First-principles data

GFN1-xTB (tight binding) gives Si3Sn (R3m, rhombohedral) a mean atomic volume of 24.1 Å³ per atom.
DFT (PBEsol) predicts that spinel Ga2O4Zn (Fd-3m, cubic) (+1.2% strain applied along the [111] axis) has an energy relative to the unstrained structure of 1.209 meV per atom and a σ (uniaxial, tension positive) of 3.335 GPa.
r²SCAN+rVV10 gives MoP4Ta2W (Pmm2, orthorhombic) a density of electronic states g(E) within roughly 0.2 eV on either side of the Fermi level of 0.425 states/eV per atom.
DFT (r2SCAN) gives Cs4F12NbPt (P-3m1, trigonal) (remark: doubtful: it includes the strain energy of another functional's geometry) a ΔH_f of -2.82 eV/atom.
DFT (PBEsol) gives As2BaGa2 (P2_1/c, monoclinic) (under biaxial strain of -4.5% in the (010) plane) a lattice parameter a of 7.114 Å, a b-axis length of 10.26 Å, a lattice parameter c of 7.294 Å, a mass per unit volume of 5.900 g/cm³, an average nearest-neighbor distance of 2.608 Å and a shortest bond length from As to its first coordination sphere of 2.460 Å. As measured, As2BaGa2 (P21/c) has a = 7.495 Å (single crystal, single-crystal X-ray diffraction, on the paper's own axes). As measured, unstrained As2BaGa2 (phase not stated) has a density of 5.53 g/cm³ (200 K, calculated from X-ray cell).
DFT-LDA predicts that MoO4W (Cm, monoclinic) (3 GPa) has a hole conductivity effective mass (directional harmonic mean) of 0.420 mₑ.
DFT (PBE) gives half-Heusler TiCoSb (F-43m) an isotropic Poisson ratio (VRH) of 0.275, a polycrystalline longitudinal elastic wave velocity v_l of 5.707 km s⁻¹, a polycrystalline transverse sound velocity of 3.180 km s⁻¹ and a θ_D from the mean sound velocity of 409.7 K. In the lab, TiCoSb (F-43m) shows a longitudinal speed of sound of 5.691 km/s (half-Heusler, ceramic), a transverse speed of sound of 3.237 km/s and a Debye temperature of 417 K (half-Heusler, from elastic constants, sound velocity measurement).
DFT (PBEsol) predicts that BiHg2K2Sb (P-6m2, hexagonal) (remark: without LO-TO splitting) has an ω_max(Γ) of 130 cm^-1.
DFT (PBE) gives Zr3TiNb2N6 (Pm) (+2% uniaxial strain along [100]) a density of electronic states g(E) within roughly 0.4 eV on either side of the Fermi level of 0.388 states/eV per atom, an energy relative to the unstrained structure of 4.535 meV per atom and a σ (uniaxial, tension positive) of 6.569 GPa.
DFT (r2SCAN) gives Al2Ni (P-3m1, trigonal) (-2.4% strain applied along the [0001] axis) a theoretical band gap of 0.00 eV.
DFT (PBEsol) gives Ru4RhCo3 (Pmm2) (remark: doubtful) a magnetic moment per atom of 0.31 μ_B/atom.
MACE-MPA-0 (machine-learned potential) predicts that Al2Cu (P4/mmm, tetragonal) has a mean atomic volume of 16.6 Å³ per atom. When Al2Cu (I4/mcm) is measured, the volume is 14.96 Å³/atom (diffraction).
DFT (PBE) predicts that Nb (Im-3m, cubic) has a mean atomic volume of 18.1 Å³ per atom. Experiment gives it a volume of 18.07 Å³/atom (diffraction).
DFT (PBE) predicts that HfN6Zr5 (C2/m, monoclinic) (under biaxial strain of +2% in the (100) plane) has a density of electronic states g(E) within roughly 0.4 eV on either side of the Fermi level of 0.309 states/eV per atom.
r²SCAN+rVV10 predicts that MoSe4Sn (P3m1, trigonal) (4 GPa) (remark: doubtful) has a density of electronic states g(E) within roughly 0.2 eV on either side of the Fermi level of 0.209 states/eV per atom.
DFT (PBE) gives ZrVSiGe (Pmm2) a ΔH_f of -0.31 eV/atom.
DFT (PBE) predicts that BaCaNb2O6 (P4/mmm, tetragonal) has a mass per unit volume of 5.637 g/cm³, an average nearest-neighbor distance of 2.188 Å, a lattice parameter a of 4.075 Å, a lattice parameter c of 8.145 Å and an average Nb-site bond length (6 nearest neighbors) of 2.037 Å.
GW (G₀W₀@PBE) predicts that GaIn2N4Y (Pm, monoclinic) (6 GPa) has a theoretical minimum direct band gap of 1.426 eV.
DFT (PBEsol) gives a sheet of MoO3 (ε_biax = +0.75% in plane) an average nearest-neighbor distance of 1.763 Å, a vertical distance between the top and bottom atoms of 6.222 Å, a shortest bond length from Mo to its first coordination sphere of 1.673 Å and a maximum first-shell bond length around molybdenum of 2.145 Å.
DFT-LDA gives GeSi2 (Cm) (+1.5% uniaxial strain along [001], other dimensions held) (remark: doubtful) an average electron effective mass of 0.29 mₑ.
DFT (PBEsol) predicts that cubic perovskite Br3PbRb (using the CsPbBr3 cell parameters) has an isotropic shear modulus μ (Hill approximation) of 7.99 GPa, a modulus of elasticity (Hill average) of 21.26 GPa, a single-crystal elastic constant C11 of 51.05 GPa, a single-crystal elastic constant C12 of 5.86 GPa and a single-crystal elastic constant C44 of 3.27 GPa.
PBE+D3(BJ) gives rock-salt AgCl (Fm-3m) (-2% biaxial strain in the (111) plane) a theoretical band gap of 1.08 eV. As measured, unstrained AgCl (Fm-3m) has a band gap of 3.2 eV (298 K).
DFT (PBE) predicts that Pd6ScTa (P4/mmm, tetragonal) (-3% strain applied along the [110] axis) (remark: doubtful) has a density of electronic states g(E) within roughly 0.2 eV on either side of the Fermi level of 0.227 states/eV per atom.
hybrid DFT (HSE06) predicts that ABW-type AlCsO4Si (+2.4% shear deformation between [010] and [001]) has a theoretical minimum direct band gap of 6.440 eV.
PET-OMat-S (machine-learned potential) predicts that O6Pt3Zn (Cmmm, orthorhombic) has a mean atomic volume of 11.6 Å³ per atom.
PBE+D3(BJ) gives ReSe4Ti (P-6m2, hexagonal) a mean atomic volume of 20.2 Å³ per atom.
DFT (PBE) gives AsPt2Sb (P-6m2, hexagonal) (under biaxial strain of +1% in the (0001) plane) an average Fermi velocity of 7.151 10⁵ m/s.
DFT (PBEsol) predicts that N4Sn3 (I-43d, cubic) has a mean atomic volume of 14.6 Å³ per atom.
PET-OMat-S (machine-learned potential) predicts that Ag3Au3Sn2 (P-6m2, hexagonal) has a ΔH_f of -0.06 eV/atom.
DFT-LDA gives Ca2ClSb (P3m1, trigonal) (remark: doubtful: it includes the strain energy of another functional's geometry) a ΔH_f of -1.58 eV/atom.
DFT (PBE) predicts that LiNbO3 (C2/c, monoclinic) has a theoretical minimum direct band gap of 3.674 eV. Measurements on LiNbO3 (R3c) find a smallest direct gap of 4.12 eV (optical absorption).
SevenNet-l3i5 (machine-learned potential) gives Cl6CoRb2Zn (P-3m1, trigonal) a mean atomic volume of 26.6 Å³ per atom.